DFT results

Task: estimate the r2SCAN+D3(BJ) result for CS14 [No. 166] (under an applied pressure of 1 GPa).
Answer: volume per atom 24 Å3/atom
Measurements on CS14 (R-3m) at ambient pressure find a volume of 25.30 Å³/atom (diffraction).

Task: estimate the r²SCAN result for monoclinic GdNbO4.
Answer: m_h* (harmonic average over directions) 1.662 m₀ and largest local spin magnetic moment μ_spin 6.934 Bohr magnetons

Task: estimate the PBEsol result for Ir3Fe3Ni [No. 63].
Answer: net spin moment 0.0 μ_B/atom

Task: estimate the PBEsol result for Bi4Ti3O12 [No. 139] (under an applied pressure of 2.5 GPa).
Answer: median of the optical transition energies 5.426 eV

Task: estimate the PBEsol+D3(BJ) result for C34H20F4O2 [No. 2] (under an applied pressure of 1.5 GPa) (remark: doubtful).
Answer: m_h* (harmonic average over directions) 1.475 m₀

Q: What does PBEsol give for Mn3Cu [No. 59] (uniaxially strained by -2.25% along [001], zero transverse strain) (remark: doubtful)?
A: The DOS near E_F (about ±0.2 eV) is 1.050 states/eV per atom, the spin polarization near the Fermi level is 10.52 %, the largest local spin magnetic moment μ_spin is 0.596 Bohr magnetons, the strain energy E_s is 13.33 meV/atom and the uniaxial stress (+ tensile, − compressive) is -12.04 GPa.

Q: What does GFN1-xTB (tight binding) give for In4GaP4Bi [R3m]?
A: The volume per atom is 28 Å3/atom.

Task: estimate the LDA result for CuAuAgIn [No. 25].
Answer: DOS near E_F (about ±0.2 eV) 0.320 states/eV per atom

Task: estimate the rev-vdW-DF2+SOC result for Ce2PdPt5Al4 [No. 65] (remark: doubtful).
Answer: DOS near E_F (about ±0.4 eV) 1.637 states/eV per atom

Q: What does SevenNet-0 (machine-learned potential) give for Fe3Se4 [Fd-3m] (remark: not the ground state)?
A: The min. optical phonon freq. at Γ (imag. as negative) is 38.83 1/cm.

Task: estimate the AM05 result for PaAsSe [No. 129] (remark: doubtful).
Answer: net spin moment 0.0 μ_B/atom

Q: What does OFR2 give for CFN [No. 129]?
A: The calculated band gap E_g is 5.6 eV.

Task: estimate the AM05 result for FePdNi [No. 187] (remark: doubtful: it includes the strain energy of another functional's geometry).
Answer: formation energy per atom 0.0 eV atom⁻¹

Task: estimate the SCAN+rVV10 result for AuIn2 [Fm-3m] (+1.5% uniaxial strain along [111]).
Answer: volume per atom 23 Å3/atom
In the lab, unstrained AuIn2 (Fm-3m) shows a volume of 22.91 Å³/atom (diffraction).

Task: estimate the r²SCAN result for Pb3ZrTi2O9 [Pm] (+2.4% uniaxial strain along [001], other dimensions held).
Answer: mean distance to the closest neighbouring atom 2.023 angstrom, shortest center-to-vertex distance in the Zr coordination polyhedron 2.004 angstrom and first-shell Zr bond distance (max.) 2.309 angstrom

Q: What does EAM (force field) give for Ni2Mo [P63/mmc]?
A: The volume per atom is 13 Å3/atom.